As measured, BaS (Fm-3m) has a volume of 32.58 Å³/atom (diffraction). PET-OMat-S (machine-learned potential) predicts that BaS (#194) has a volume of 33.1 Å³ per atom.